{"compound": "LaMoN3", "space_group": "Ama2", "method": "HSE06", "theoretical energy band gap [eV]": 1.86}
{"compound": "orthorhombic AtCl3", "space_group": "#36", "method": "r2SCAN+D3(BJ)", "cell volume per atom [Å^3/atom]": 31.2}
{"compound": "tetragonal intermetallic Hf4ZrRh", "space_group": "#123", "method": "PBEsol", "cell volume per atom [Å^3/atom]": 20.1}
{"compound": "monoclinic Zn3HgBeS3Te2", "space_group": "#8", "method": "PBEsol", "reciprocal of the direction-averaged inverse hole effective mass [m_e]": 0.378, "GH [GPa]": 28.42, "Hill-averaged Young's modulus [GPa]": 74.18, "Hill-averaged Poisson ratio": 0.305, "polycrystalline longitudinal sound velocity [km/s]": 4.239}
{"compound": "rhombohedral cesium hexafluoroaurate", "space_group": "#166", "system": "+1% equibiaxial strain in (0001), other strain components zero", "method": "r²SCAN", "remark": "without LO-TO splitting", "ω_max(Γ) [cm-1]": 625, "expt.": "unstrained CsAuF6 (R-3): highest zone-centre phonon 640 cm⁻¹ (powder, infrared absorption)"}
{"compound": "orthorhombic magnesium tin oxide MgSn2O5", "space_group": "#63", "method": "PBEsol", "ΔHf [eV per atom]": -1.96}
{"compound": "zinc-blende cadmium sulfide", "system": "+2% strain along [110], no Poisson relaxation", "method": "EV93", "theoretical lowest direct bandgap [eV]": 1.728, "expt.": "unstrained CdS (F-43m): band gap 2.5 eV"}
{"compound": "hexagonal intermetallic CuAl4", "space_group": "#187", "method": "HSEsol", "density of states N(E) averaged over approximately EF ± 0.2 eV [states/eV per atom]": 0.333}
{"compound": "orthorhombic intermetallic TiNbRu2", "space_group": "#63", "method": "HISS", "remark": "doubtful: the average over energy may be far from the value at the Fermi level itself, and can even change the other way", "density of states N(E) averaged over approximately EF ± 0.2 eV [states/eV per atom]": 0.406}
{"compound": "Au6Ag", "space_group": "P4/mmm", "method": "r²SCAN", "density of states N(E) averaged over approximately EF ± 0.2 eV [states/eV per atom]": 0.230}
{"compound": "InGaS2", "space_group": "P3m1", "method": "HISS", "theoretical energy band gap [eV]": 2.37}
{"compound": "tetragonal intermetallic Hf2WIn", "space_group": "#123", "method": "PBEsol", "C13 [GPa]": 110.3, "C33 [GPa]": 162.5, "C44 [GPa]": 85.32, "Hill-averaged Poisson ratio": 0.297, "polycrystalline longitudinal sound velocity [km/s]": 4.041, "polycrystalline shear wave velocity [km/s]": 2.172}
{"compound": "monoclinic gallium antimonate", "space_group": "#14", "method": "B1WC", "theoretical lowest direct bandgap [eV]": 2.771}
{"compound": "trigonal nickel indium antimonide Ni2In2Sb", "space_group": "#164", "method": "MACE-MPA-0 (machine-learned potential)", "lowest optical phonon frequency at Γ (imaginary shown as negative) [cm-1]": 86.22}
{"compound": "tetragonal intermetallic TiV2Ga4", "space_group": "#139", "method": "LDA", "density of states N(E) averaged over approximately EF ± 0.2 eV [states/eV per atom]": 0.369}
{"compound": "ZnAlSbTe", "space_group": "R3m", "method": "LC-ωPBE", "theoretical energy band gap [eV]": 6.38}
{"compound": "FrBe2BO3F2", "space_group": "R32", "system": "-1% biaxial strain in the (0001) plane", "method": "DD-r2SCANH", "theoretical energy band gap [eV]": 9.88}
{"compound": "monoclinic W2TaCN2", "space_group": "#8", "method": "HSE06", "theoretical energy band gap [eV]": 0.00}
{"compound": "PbTaNbO6", "space_group": "Cm", "method": "r²SCAN", "cell volume per atom [Å^3/atom]": 14.9}
{"compound": "rhombohedral strontium platinum selenide Sr2PtSe", "space_group": "#166", "method": "r²SCAN", "cell volume per atom [Å^3/atom]": 30.0}
{"compound": "monoclinic AlAuSeS", "space_group": "#3", "method": "PBEsol", "bulk modulus B0 [GPa]": 73}
{"compound": "rhombohedral cesium potassium gold antimonide Cs3K2AuSb2", "space_group": "#166", "system": "+2.4% equibiaxial strain in (0001), other strain components zero", "method": "optB88-vdW", "strain energy [meV per atom]": 6.076, "mean in-plane normal stress in the tension-positive convention [GPa]": 0.911}
{"compound": "BaMgCu2P2", "space_group": "P-3m1", "method": "BEEF-vdW", "ΔHf [eV per atom]": -0.61}
{"compound": "hexagonal AlZr4C2Sb", "space_group": "#187", "method": "MACE-MPA-0 (machine-learned potential)", "GH [GPa]": 77.79, "Hill-averaged Young's modulus [GPa]": 198.8, "C11 [GPa]": 242.6, "C12 [GPa]": 100.8, "C13 [GPa]": 101.7, "C33 [GPa]": 249.7}
{"compound": "monoclinic barium tantalum oxide Ba2Ta2O7", "space_group": "#12", "method": "PBEsol", "bulk modulus B0 [GPa]": 79}
{"compound": "monoclinic Ca6Si2SO", "space_group": "#12", "method": "LDA", "bulk modulus B0 [GPa]": 57}
{"compound": "fluorite-type PtAl2", "space_group": "Fm-3m", "system": "+2.4% uniaxial strain along [111], other dimensions held", "method": "HSE06", "density of states N(E) averaged over approximately EF ± 0.2 eV [states/eV per atom]": 0.341, "average Fermi velocity [10⁵ m/s]": 11.61, "strain energy [meV per atom]": 7.200, "uniaxial stress (+ tensile, − compressive) [GPa]": 5.074}
{"compound": "AgZn2Ga", "space_group": "R3m", "method": "HSE06", "ΔHf [eV per atom]": 0.00}
{"compound": "Cs2NaP", "space_group": "P63/mmc", "method": "LDA", "remark": "doubtful: it relaxed to a cell whose proportions differ from the given one's by over 8%", "reciprocal of the direction-averaged inverse hole effective mass [m_e]": 2.108, "maximum zone-centre phonon frequency ω_max of the modelled cell [cm-1]": 182.0}
{"compound": "Sc3Cu2Zn3", "space_group": "P-62m", "method": "PET-OMAD-S (machine-learned potential)", "GH [GPa]": 33.99, "Hill-averaged Young's modulus [GPa]": 90.02, "C11 [GPa]": 130.5, "C12 [GPa]": 60.51, "C13 [GPa]": 73.65, "C33 [GPa]": 96.65}
{"compound": "cubic CuGeSb", "space_group": "#198", "method": "r²SCAN", "ΔHf [eV per atom]": 0.23}
{"compound": "TaNbSi3C5", "space_group": "P3m1", "system": "at 6 GPa", "method": "r²SCAN", "volumetric strain [%]": -2.704}